Computed values

Au9AgIn2 (space group P4/mmm, tetragonal), V(Au)^0 defect (site 4 of 4), 24-atom cell, from the pure elements / GGA-PBEsol / defect formation energy: 0.52 eV
Rb2PdHg2Cl8 (space group C2/m, monoclinic), V(Hg)^0 defect, 26-atom cell / DD-RSH-CAM / theoretical widest gap in the density of states around EF: 4.460 eV / theoretical occupied-unoccupied gap: 4.460 eV
Pd4Au4Ag, (100) surface slab, about 8 Å thick (on the ordered crystal's own axes) / r²SCAN / E_vac − EF: 5.12 eV
Rh2PtSn (space group P4/mmm, tetragonal), V(Sn)^0 defect, 32-atom cell, from the pure elements / r2SCAN+SOC / defect formation energy: 3.44 eV
BaNiCu2 (space group R3m, rhombohedral) / DFT-LDA / density of states within about 0.2 eV of the Fermi energy: 0.568 states/eV per atom / ⟨vF⟩: 4.643 10⁵ m/s
LaN2 (space group C2/c, monoclinic) / HSE (remark: doubtful: it includes the strain energy of another functional's geometry) / E_form: -0.81 eV atom⁻¹
CsVS2 (space group C2/c, monoclinic) / r²SCAN / minimum interatomic distance: 2.237 Å
cubic cesium sodium iron chloride(110) surface, 14.5 Å film / mBEEF / valence band maximum below the vacuum level: 6.97 eV
CsRbOsO4 (space group I-4, tetragonal) / r²SCAN / E_form: -1.49 eV atom⁻¹
Mg5ZnO6 (space group P-4m2, tetragonal), N(O) defect (site 1 of 3), 1 in 12 / TASK / net spin magnetization integrated over the cell: 0.994 μ_B / maximum spin magnetic moment on a single atom: 0.581 μ_B
WRuCo2 (space group P4/mmm), neutral Co vacancy, 32-atom cell, from the pure elements / SevenNet-0 (machine-learned potential) / defect formation energy: 1.99 eV
YSI (space group Pmmn) / DFT-LDA (remark: doubtful: it includes the strain energy of another functional's geometry) / E_form: -2.05 eV atom⁻¹
TaPt5 (space group Cmmm) / r²SCAN / volume per atom: 15.5 Å³/atom
USbTe (space group P4/nmm), (100) surface, 10.6 Å film / MACE-MPA-0 (machine-learned potential) / γ_surf: 0.78 J/m²
zinc-blende gallium phosphide (space group F-43m, cubic), Cr(Ga) defect, 1 in 27 / r²SCAN / lattice parameter a: 5.452 Å / ⟨dNN⟩ (dopant site, 4-fold coordination): 2.351 Å / relative variation of the volume per atom: 0.004 %
LaNiBi (space group P63/mmc, hexagonal), Sb(Bi) defect, 1 in 12 / r²SCAN / substitution energy: -0.81 eV
YRuP (space group P-62m, hexagonal) / r²SCAN / lattice parameter a: 6.844 Å / unit-cell parameter c: 3.767 Å
Nb4AgSnC2(11-20) surface (space group P-6m2, hexagonal), 6.3 Å film / r2SCAN+D3(BJ) / density of states within about 0.2 eV of the Fermi energy: 0.616 states/eV per atom
reidite (ZrSiO4) (space group I41/a), Li substituting for Zr, 1 in 8 / GGA-PBEsol / substitution energy: 11.56 eV
Fe2Ni3Cu (space group P4/mmm, tetragonal) / PET-OMat-S (machine-learned potential) / polycrystalline shear modulus in the Voigt-Reuss-Hill approximation: 76.20 GPa / aggregate Young's modulus Y (VRH): 198.6 GPa / c11: 296.2 GPa / c12: 56.22 GPa / c13: 141.6 GPa / c33: 243.1 GPa
CaPdCuGa2(100) surface (space group I-4m2, tetragonal), 4.2 Å film / HISS / theoretical Eg: 0.00 eV
AgBiOSe (space group P4/nmm, tetragonal), V(Se)^0 defect, 32-atom cell / HSE / theoretical widest gap in the density of states around EF: 0.811 eV / theoretical occupied-unoccupied gap: 0.811 eV; vs expt.: undoped AgBiOSe (P4/nmm): band gap 0.95 eV (powder, diffuse reflectance)
MgMoN2 (space group P63/mmc, hexagonal), Cd(Mg) defect, 1 in 8 / r2SCAN+rVV10 / theoretical widest gap in the density of states around EF: 0.806 eV / theoretical occupied-unoccupied gap: 0.806 eV
Zr3GeO8 (space group I-42m, tetragonal), Li(Zr) defect (8-fold site), 1 in 6 / vdW-DF-cx (remark: doubtful: it includes the strain energy of another functional's geometry) / substitution energy: 11.47 eV
Ge2Te3(11-20) surface (space group R-3m, rhombohedral), 4.1 Å film / GGA-PBEsol / γ_surf: 0.34 J/m²
FeCoPt2O6 (space group Cmmm, orthorhombic) / vdW-DF / magnetic moment: 0.50 μB/atom
MoAl5 (space group R32, rhombohedral) / GGA-PBEsol / lattice parameter a: 4.908 Å / unit-cell parameter c: 13.09 Å / ρ_calc: 4.213 g/cm3 / ⟨dNN⟩: 2.711 Å / average nearest-neighbor distance around Al (CN = 12): 2.783 Å; vs expt.: MoAl5 (phase not stated): density 3.981 g/cm³ (X-ray)
Hf2PdGe2 (space group P4/mbm, tetragonal), As(Ge) defect, 1 in 12 / HSE / substitution energy: 0.03 eV
Cu2HgSnS4 (space group Pmn21, orthorhombic) / HSE (remark: doubtful: it includes the strain energy of another functional's geometry) / E_form: -0.40 eV atom⁻¹
Ta3Al2(100) surface (space group P4/mbm, tetragonal), 6.9 Å film / r²SCAN / γ_surf: 2.87 J/m²
NaCl-type barium oxide, Ce(Ba) defect, 12.5% Ce / DD-r2SCANH (remark: doubtful: the moment doesn't fit the electron count, so bands are partly filled on this k-mesh) / theoretical widest gap in the density of states around EF: 1.643 eV / theoretical occupied-unoccupied gap: 0.000 eV / net spin magnetization integrated over the cell: 1.25 μ_B / maximum spin magnetic moment on a single atom: 0.979 μ_B; vs expt.: undoped BaO (NaCl structure, Fm-3m): band gap 3.98 eV (2 K, direct, at X)
Cu2La2O2SSe (space group P4mm, tetragonal) / GGA-PBEsol / average electron effective mass: 0.59 m_e